First-principles data

formula & space group & system & measured & functional & remark & result \\
\hline
tetragonal HfRuCuSi₂ & I4̄m2 & - & - & HSE06 hybrid DFT & - & density of electronic states g(E) within roughly 0.2 eV on either side of the Fermi level 0.525 states/eV per atom \\
tetragonal PtCu₂Zn₃ & P4/mmm & - & - & r²SCAN+SOC & - & density of electronic states g(E) within roughly 0.2 eV on either side of the Fermi level 0.258 states/eV per atom \\
tetragonal MoRh₆Si & P4/mmm & - & - & r2SCAN meta-GGA & - & density of electronic states g(E) within roughly 0.2 eV on either side of the Fermi level 0.605 states/eV per atom \\
Ni3SnN & Pm-3m & -1.5% biaxial strain in the (111) plane & - & LAK & - & density of electronic states g(E) within roughly 0.2 eV on either side of the Fermi level 0.584 states/eV per atom; strain energy per atom 2.427 meV atom⁻¹; average in-plane stress (tensile positive) -1.947 GPa \\
Ta8Al & I4/mmm & +1% biaxial strain in the (001) plane & - & BEEF-vdW & - & density of electronic states g(E) within roughly 0.2 eV on either side of the Fermi level 1.085 states/eV per atom; strain energy per atom 2.159 meV atom⁻¹; average in-plane stress (tensile positive) 1.748 GPa \\
orthorhombic SrNiAgZn₂ & Cmcm & - & - & DFT-LDA & - & density of electronic states g(E) within roughly 0.2 eV on either side of the Fermi level 0.491 states/eV per atom \\
cubic MgScPtAu & F4̄3m & - & - & AM05 & - & density of electronic states g(E) within roughly 0.2 eV on either side of the Fermi level 0.502 states/eV per atom; mean Fermi speed 7.778 10⁵ m/s \\
cubic FeVF₆ & Fm3̄m & - & - & r2SCAN meta-GGA & not the ground state; doubtful: the cells may be in different spin or electronic states, so their differences needn't come from the stated change & density of electronic states g(E) within roughly 0.2 eV on either side of the Fermi level 1.442 states/eV per atom; spin polarization near the Fermi level 40.30 % \\
trigonal Co₂AlSi₂ & P3̄m1 & - & - & rSCAN & - & density of electronic states g(E) within roughly 0.2 eV on either side of the Fermi level 0.287 states/eV per atom \\
MnSb2 & Pnnm & - & ordered moment 2.7 μB (for Mn, 4 K, powder neutron diffraction) & DFT (PBEsol) & - & density of electronic states g(E) within roughly 0.2 eV on either side of the Fermi level 0.480 states/eV per atom; spin polarization near the Fermi level -57.16 %; G_VRH 70.37 GPa; Young's modulus (Voigt–Reuss–Hill average) 172.2 GPa; maximum site-projected spin moment 1.141 μ_B; Poisson's ratio from the Hill-averaged bulk and shear moduli 0.224 \\
Ta4W & R-3m & -4.5% uniaxial strain along [11-20], other dimensions held & - & r²SCAN+SOC & - & density of electronic states g(E) within roughly 0.2 eV on either side of the Fermi level 0.994 states/eV per atom; strain energy per atom 37.65 meV atom⁻¹; σ (uniaxial, tension positive) -16.02 GPa \\
hexagonal Sc₂ZrO & P6₃/mmc & - & - & DFT-LDA & - & density of electronic states g(E) within roughly 0.2 eV on either side of the Fermi level 0.771 states/eV per atom \\
hexagonal zinc diphosphide & P6₃/mmc & lattice parameters set to HgP₂ values & - & r2SCAN meta-GGA & doubtful: it relaxed to a cell whose proportions differ from the given one's by over 8% & density of electronic states g(E) within roughly 0.2 eV on either side of the Fermi level 0.071 states/eV per atom \\
trigonal PtSeTe & P3m1 & - & - & r²SCAN+rVV10 & - & density of electronic states g(E) within roughly 0.2 eV on either side of the Fermi level 0.302 states/eV per atom; mean Fermi speed 4.796 10⁵ m/s \\
Ti3Zr & P-6m2 & on the lattice of Sc3Zr & - & r²SCAN-L & - & density of electronic states g(E) within roughly 0.2 eV on either side of the Fermi level 1.471 states/eV per atom; mean Fermi speed 2.029 10⁵ m/s \\
tetragonal BaFeRhP₂ & I4̄m2 & - & - & MS-PBEl & - & density of electronic states g(E) within roughly 0.2 eV on either side of the Fermi level 0.358 states/eV per atom \\
monoclinic In₂Cu & C2/c & - & - & DFT (PBEsol) & - & density of electronic states g(E) within roughly 0.2 eV on either side of the Fermi level 0.322 states/eV per atom; ħω_p (directional average) 7.934 eV; direction-averaged ρλ 9.841 10⁻¹⁶ Ω m² \\
cubic MgYRhCu & F4̄3m & - & - & HSE06 hybrid DFT & - & density of electronic states g(E) within roughly 0.2 eV on either side of the Fermi level 0.490 states/eV per atom; mean Fermi speed 6.568 10⁵ m/s \\
Ti3NiN & Cmcm & - & - & optB88-vdW & - & density of electronic states g(E) within roughly 0.2 eV on either side of the Fermi level 0.637 states/eV per atom \\
tetragonal Co₂FeSn & P4/mmm & - & - & HSE06 hybrid DFT & - & density of electronic states g(E) within roughly 0.2 eV on either side of the Fermi level 0.196 states/eV per atom; spin polarization near the Fermi level 16.26 %; G_VRH 88.59 GPa; Young's modulus (Voigt–Reuss–Hill average) 218.2 GPa; c11 270.1 GPa; c12 43.51 GPa \\
orthorhombic ScTiPt₂ & Pmma & - & - & DFT (PBEsol) & - & density of electronic states g(E) within roughly 0.2 eV on either side of the Fermi level 0.786 states/eV per atom \\
Rh7Sn & Fm-3m & - & - & LAK & doubtful & density of electronic states g(E) within roughly 0.2 eV on either side of the Fermi level 1.037 states/eV per atom \\
orthorhombic W₃Ir₅ & Amm2 & lattice parameters set to V₃Ir₅ values & - & DFT (PBEsol) & - & density of electronic states g(E) within roughly 0.2 eV on either side of the Fermi level 0.522 states/eV per atom \\
ScIrRhGa & F-43m & - & - & r2SCAN meta-GGA & - & density of electronic states g(E) within roughly 0.2 eV on either side of the Fermi level 0.152 states/eV per atom; mean Fermi speed 4.743 10⁵ m/s \\